Computed values

CsNa₂CuS₂ (space group #99) by DFT-PBEsol -> directional harmonic mean hole mass ⟨1/m_h*⟩⁻¹ 1.075 m_e
Mn₂P₂O₇ (space group #14), +1.6% biaxial strain parallel to (001) by DFT (LDA) (remark: not the ground state) -> average volume per atom 11.0 Å^3/atom [expt.: unstrained Mn2P2O7 (C2/m): volume 11.45 Å³/atom (diffraction)]
Pb4SSe3 (space group P4/mmm), -4.5% uniaxial strain along [001] by DFT-PBEsol (remark: doubtful) -> energy relative to the unstrained structure 29.75 meV per atom
LuTaO4 (space group P-4m2) by DFT-PBE -> average volume per atom 11.5 Å^3/atom [expt.: LuTaO4 (P2/c): volume 11.92 Å³/atom (diffraction)]
MgZn7Te8 (space group Pm) by DFT-PBEsol -> mass per unit volume 5.443 g/cc, mean NN distance 2.638 angstrom, a-axis length 7.470 angstrom, unit cell dimension b 4.318 angstrom, c lattice constant 14.21 angstrom, cell angle beta (conventional cell) 90.02 deg
fcc Al by DFT-PBEsol -> mass per unit volume 2.767 g/cc, mean NN distance 2.840 angstrom, a-axis length 4.016 angstrom, average distance from the Al site to its 12 nearest neighbors 2.840 angstrom [expt.: density 2.699 g/cm³ (nominal density), a = 4.04 Å (fcc, 298 K)]
HfSnC₂O₈ (space group #119), at 1.5 GPa by DFT-PBEsol -> calculated band gap 3.17 eV
Bi3SbTe6, sheet, +1.5% biaxial strain in its plane by MACE-MPA-0+D3(BJ) (machine-learned potential) -> energy relative to the unstrained structure 3.084 meV per atom, mean in-plane stress (σ_xx + σ_yy)/2 (negative in compression) 0.972 N/m
cubic ZnS by DFT-PBEsol (remark: without LO-TO splitting) -> top zone-centre optical mode 277 cm-1 [expt.: highest zone-centre phonon 276.9 cm⁻¹ (inelastic neutron scattering at room temperature)]
SnSi4Ge5 (space group R3m), -1.6% uniaxial strain along [0001] by DFT-PBEsol -> a-axis length 4.004 angstrom, c lattice constant 48.31 angstrom, mass per unit volume 4.414 g/cc, mean NN distance 2.397 angstrom, min. Sn–1NN distance 2.533 angstrom, longest center-to-vertex distance in the Sn coordination polyhedron 2.609 angstrom
CaCdTe₂Se₈ (space group #82), at 4 GPa by DFT-PBE -> density of states within about 0.4 eV of the Fermi energy 0.460 states/eV per atom
Ta₃Co₃Ge₂Si (space group #11) by DFT-PBE -> average volume per atom 13.9 Å^3/atom
PBr3 (space group P63), -0.5% biaxial strain in the (0001) plane by r2SCAN+D3(BJ) -> average volume per atom 33.2 Å^3/atom
CaNi₂O₄ (space group #88), +2.4% biaxial strain parallel to (001) by MACE-MPA-0 (machine-learned potential) -> average volume per atom 11.6 Å^3/atom
rock-salt PbSe (space group Fm-3m) by DFT-r2SCAN -> average volume per atom 29.4 Å^3/atom [expt.: volume 28.71 Å³/atom (diffraction)]
Fe₂Co₂PtNi (space group #38) by DFT-PBEsol -> net magnetic moment μ 1.59 μ_B/atom